InSbSeZn (#160) / r2SCAN+rVV10 / mean atomic volume 28.9 Å³/atom
O3SrZn2 (#71) / DFT-r2SCAN / mean atomic volume 12.3 Å³/atom
BH4Tl (#137) / r2SCAN0 / mean atomic volume 13.1 Å³/atom
B2NiTi2 (#65) / r2SCAN+rVV10 / mean atomic volume 10.4 Å³/atom
MnO3Si (#15) / r2SCAN+U / mean atomic volume 11.6 Å³/atom; vs measured: MnO3Si (P-1): volume = 11.60 Å³/atom (diffraction)
LuMoO4 (#15) / r2SCANh / mean atomic volume 11.7 Å³/atom
Ca3N2Sn2 (#139) / DFT-HSE06 / mean atomic volume 20.0 Å³/atom
Ti2TaMo2 (R-3m) / DFT-r2SCAN / mean atomic volume 16.4 Å³/atom
In5P3Te3 (#7) / DFT-r2SCAN / mean atomic volume 30.4 Å³/atom
CaLaN4 (#5) / DFT-r2SCAN / mean atomic volume 13.9 Å³/atom
B2CRh2Y (#139) / DFT-r2SCAN / mean atomic volume 12.2 Å³/atom
CrNbO4 (#12) / r2SCAN+U / mean atomic volume 12.5 Å³/atom
Li2P2S6 (#14) / r2SCAN+rVV10 / mean atomic volume 20.4 Å³/atom; vs measured: Li2P2S6 (C2/m): volume = 20.67 Å³/atom (diffraction)
L11 PdPt (#166) / DFT-r2SCAN / mean atomic volume 15.1 Å³/atom
CrFe3O8Zn2 (#166) / r2SCAN+U / mean atomic volume 10.7 Å³/atom
NaRhTe2 (P-3m1) / r2SCAN+rVV10 / mean atomic volume 24.7 Å³/atom